When ZnCaBaS3 [Cmcm, No. 63] is calculated with r²SCAN, the unit cell dimension a is 4.082 Å, the unit-cell edge length b is 13.66 Å, the c-axis lattice parameter is 10.62 Å, the calculated density is 3.803 g cm⁻³ and the mean nearest-neighbor separation is 2.564 Å.
When GaBAl3O8 [Cm, No. 8] is calculated with mBEEF (remark: doubtful: it includes the strain energy of another functional's geometry), the ΔEf is -2.66 eV/atom.
We ran r²SCAN on SnNiAu [P-62m, No. 189] (+1.6% (11-20) biaxial strain) (remark: doubtful) and found that its E(ε) − E(0) is 0.627 meV atom⁻¹.
We ran MS-PBEl on UK2O4 [Cmmm, No. 65] and found that its volume is 22.2 Å3/atom. In experiments on UK2O4 (I4/mmm), the volume is 17.62 Å³/atom (diffraction).
We ran SOGGA on Cu2NiCo [P-6m2, No. 187] and found that its total magnetic moment per atom is 0.44 μB/atom.
When RuLiC2O6 [R-3, No. 148] is calculated with HSE, the ΔEf is -1.47 eV/atom.
When ZnTa2 [Fmmm, No. 69] is calculated with r²SCAN, the calculated density is 14.04 g cm⁻³, the mean nearest-neighbor separation is 2.788 Å, the unit cell dimension a is 3.564 Å, the unit-cell edge length b is 4.316 Å and the ⟨dNN⟩ (Zn site, 12-fold coordination) is 2.876 Å.
When Pb6CdSnSe8 [P2/m] (-1.5% uniaxial strain along [100], other dimensions held) is calculated with GGA-PBEsol, the E(ε) − E(0) is 1.869 meV atom⁻¹ and the uniaxial normal stress (compression negative) is -1.370 GPa.
When In2Se5 [Cc] (-3% uniaxial strain along [100]) is calculated with LDA, the harmonic mean of the directional hole effective masses is 1.017 m_e.
When TiMnF6 [R-3, No. 148] is calculated with r²SCAN, the volume is 13.5 Å3/atom.
We ran GGA-PBEsol on PtSr2H4 [I4/mmm, No. 139] and found that its minimum optical phonon frequency ω_min at the Γ point (imaginary modes negative) is 84.86 1/cm.
We ran GGA-PBEsol on AlB2-type WB2 and found that its ΘD (elastic) is 569.8 K.